Computed values

Ti₃B₂O (C2/m, no. 12) by GGA-PBEsol -> average volume per atom 10.5 Å³/atom
Cu₃TlSe₂ (C2/m, no. 12) by GGA-PBEsol -> average volume per atom 18.8 Å³/atom
Cr₂VTiN₄ (Pmmm, no. 47) by r²SCAN -> average volume per atom 9.2 Å³/atom
Hg₂SeTe (I4̄2m, no. 121) by GGA-PBEsol -> average volume per atom 31.7 Å³/atom
cubic Laves phase Ni₂Sc by GGA-PBEsol -> average volume per atom 13.2 Å³/atom [measured: volume = 13.84 Å³/atom (diffraction)]
Zn₃Ga₂RuLu₃ (P6̄2m, no. 189) by PET-OMat-S (machine-learned potential) -> average volume per atom 19.0 Å³/atom
tin monoselenide (P6₃/mmc, no. 194) by GGA-PBEsol -> average volume per atom 26.5 Å³/atom [measured: SnSe (Fm-3m): volume = 27.27 Å³/atom (diffraction)]
C₂₆H₁₀N₄Te₄ (P1̄, no. 2) by r²SCAN+rVV10 -> average volume per atom 13.4 Å³/atom
ZnLiCa₂Ba₂ (Amm2, no. 38) by r²SCAN -> average volume per atom 41.1 Å³/atom
Pd10SeS7 (P1), +2% uniaxial strain along [010] by GGA-PBEsol -> average volume per atom 16.6 Å³/atom
FeIr4In3 (P4/mmm), +2.4% biaxial strain in the (001) plane by GGA-PBEsol -> average volume per atom 15.9 Å³/atom
Co3Si (P63/mmc), +1.5% uniaxial strain along [1-100] by r²SCAN+rVV10 -> average volume per atom 10.1 Å³/atom
TlMoO₄ (Cmmm, no. 65) by BEEF-vdW -> average volume per atom 13.6 Å³/atom
Re₂Nb₂S₅Te₃ (P3m1, no. 156), +2% isotropic strain within the (0001) plane by BEEF-vdW -> average volume per atom 22.3 Å³/atom
BeHg₄Se₂Te₃ (R3m, no. 160) by GAM -> average volume per atom 33.8 Å³/atom
VHfTi₂N₄ (R3m, no. 160), -1.5% isotropic strain within the (0001) plane by GGA-PBEsol -> average volume per atom 9.5 Å³/atom
In₃Zr (I4/mmm, no. 139) by HSE -> average volume per atom 22.3 Å³/atom
W₆Ti₇ (R3̄m, no. 166) by r²SCAN -> average volume per atom 17.0 Å³/atom
Ni₆HfSb (P4/mmm, no. 123) by SevenNet-l3i5 (machine-learned potential) -> average volume per atom 12.9 Å³/atom
Y₄AsP₂Sb (P2/m, no. 10) by GGA-PBEsol -> average volume per atom 24.0 Å³/atom
InHfS₂ (R3̄m, no. 166) by GGA-PBEsol -> average volume per atom 23.3 Å³/atom
Ca2Pd3AgGa4 (P-4m2), +0.5% biaxial strain in the (001) plane by GGA-PBEsol -> average volume per atom 18.8 Å³/atom
pyrochlore bismuth iridate, -1.6% uniaxial deformation along [111] by PET-MAD-S 1.6 (machine-learned potential) -> average volume per atom 12.5 Å³/atom
HfTa3Mo4 (P4/mmm) by SG4 -> average volume per atom 16.7 Å³/atom
hemusite (MoSnCu₆S₈) by GGA-PBEsol -> average volume per atom 19.2 Å³/atom
TiBaSb₂ (Cmcm, no. 63) by GGA-PBEsol -> average volume per atom 29.9 Å³/atom
Cu₃Pd₃PtFe (Pmm2, no. 25) by GGA-PBEsol -> average volume per atom 13.2 Å³/atom
Pd₃IrGe₂Si₂ (P4mm, no. 99) by PET-OMat-S (machine-learned potential) -> average volume per atom 15.1 Å³/atom
Al₄CuPt₅ (P4/mmm, no. 123) by PET-OMat-S (machine-learned potential) -> average volume per atom 14.5 Å³/atom
Tl₂PdNaF₆ (I4/mmm, no. 139) by SevenNet-0 (machine-learned potential) -> average volume per atom 16.4 Å³/atom
Sn₃SiS₄Se₄ (P2/m, no. 10) by rev-vdW-DF2 -> average volume per atom 23.8 Å³/atom
Sn₂CuPd₂Au (P3m1, no. 156) by r²SCAN+D3(BJ)+SOC -> average volume per atom 16.6 Å³/atom